Computed values

cubic NaCu3Mg4O12 [Im-3, No. 204] | r²SCAN | theoretical density: 3.94 g cm⁻³ | energy above the convex hull of competing phases: 248 meV/atom | cohesive energy: 4.02 eV per atom
monoclinic Rh4Si5 [P2_1/m, No. 11] | r²SCAN | theoretical density: 7.20 g cm⁻³ | energy above the convex hull of competing phases: -1 meV/atom | cohesive energy: 5.77 eV per atom | DOS at the Fermi level: 0.13 per eV per atom [measured: density 7.26 g/cm³ (monoclinic, X-ray density)]
monoclinic RuO2F [C2/c, No. 15] | HSE | calculated min. direct gap: 1.15 eV
orthorhombic Ag7V2O2Cl9 [Immm, No. 71] | r2SCAN+U+rVV10 | cell volume per atom: 19.4 Å3/atom
tetragonal Cs3Co4Se4Cl2 [I4/mmm, No. 139], double counting: following, kelvin: 600 | PBEsol+DMFT at 600 K, paramagnetic | energy gap from paramagnetic DMFT: 0.0 eV | largest long-lived local moment along one axis in paramagnetic DMFT: 2.1 μB | maximum instantaneous local moment along a single axis (DMFT): 2.28 μB
fluorite-type lead(II) fluoride | r²SCAN | theoretical density: 7.84 g cm⁻³ | energy above the convex hull of competing phases: -196 meV/atom | cohesive energy: 4.08 eV per atom [measured: density 7.66 g/cm³ (CaF2 type); PbF2 (phase not stated): cohesive energy 3.51 eV per atom (heats of formation)]
trigonal BiMnNbO6 [P312, No. 149] | r²SCAN | magnetic moment: 0.00 μB/atom
hexagonal Fe6SiP2 [P-62m, No. 189] | GGA-PBE | theoretical density: 6.89 g cm⁻³ | energy above the convex hull of competing phases: 62 meV/atom | cohesive energy: 4.94 eV per atom | DOS at the Fermi level: 1.12 per eV per atom
orthorhombic LiPO3 (lithium metaphosphate) [Pbcn, No. 60] | r²SCAN | magnetic moment: 0.00 μB/atom
In4SnTeBr4 [I4/m] | HSEsol | calculated min. direct gap: 1.29 eV | theoretical density: 5.13 g cm⁻³ | energy above the convex hull of competing phases: 83 meV/atom
BiSb [Pnma] | r2SCAN+D4 | formation enthalpy: 0.02 eV per atom
tetragonal SrLuCuCoO5 [P4mm, No. 99] | r2SCAN linear response, Monte Carlo | Néel temperature from linear-response theory: 548 K
K3Si3B11 [Cm] | r2SCAN+rVV10 | cell volume per atom: 12.8 Å3/atom
orthorhombic SrPdIn4 [Cmcm, No. 63] | the RPA on formation and cohesion (on PBEsol's orbitals) (remark: from fcc In) | random-phase-approximation (RPA) formation energy: -0.50 eV per atom
Rb4Au7Sn2 [R-3m] | r²SCAN | cell volume per atom: 30.4 Å3/atom [measured: volume 29.88 Å³/atom (diffraction)]
orthorhombic CdV2O6 (cadmium metavanadate) [Cmce, No. 64] | r2SCAN+rVV10 | bulk elastic modulus: 42 GPa
monoclinic SnO(OH)2 [Cm, No. 8] | r2SCAN+rVV10 | formation enthalpy: -1.42 eV per atom
tetragonal CsFe2As2 [I4/mmm, No. 139] | HSE | calculated Eg: 0.00 eV [measured: band gap 0 eV (122-type iron pnictide, metallic, no gap)]
rhombohedral Li2TcCl6 [R-3, No. 148] | r²SCAN | magnetic moment: 0.00 μB/atom
Rb2NiF6 [Fm-3m] | r2SCAN+rVV10 | magnetic moment: 0.00 μB/atom
orthorhombic CaLuCuFeO5 [Pmmm, No. 47] | r2SCAN+U | cell volume per atom: 11.8 Å3/atom
YIrB [Pnma] | r²SCAN | magnetic moment: 0.00 μB/atom
RbTlTe2 [I-4m2] | r²SCAN | magnetic moment: 0.00 μB/atom
MgMnSe2 [P2221] | r²SCAN | theoretical density: 4.86 g cm⁻³ | energy above the convex hull of competing phases: 33 meV/atom | cohesive energy: 3.67 eV per atom
tetragonal KCr2F5 [P4/mmm, No. 123] | GGA-PBE | calculated Eg: 1.41 eV
triclinic K6TlP3 [P1, No. 1] | r2SCAN+rVV10 | cell volume per atom: 31.9 Å3/atom
orthorhombic CsBiHf2O6 [Pmc2_1, No. 26] | GGA-PBEsol | calculated min. direct gap: 4.02 eV
hexagonal Y2Co2Ni15 [P6_3/mmc, No. 194] | r²SCAN | magnetic moment: 0.60 μB/atom
Ba3Al4Ge4 [P-6m2] | r²SCAN | magnetic moment: 0.00 μB/atom
hexagonal AcRhP [P6_3/mmc, No. 194] | r2SCAN+rVV10 | cell volume per atom: 21.9 Å3/atom
monoclinic KNaPb2Se3 [Cc, No. 9] | r2SCAN+rVV10 | formation enthalpy: -0.89 eV per atom
triclinic Li2Zn(CO3)2 [P-1, No. 2] | r²SCAN | theoretical density: 3.21 g cm⁻³ | energy above the convex hull of competing phases: 15 meV/atom | cohesive energy: 5.16 eV per atom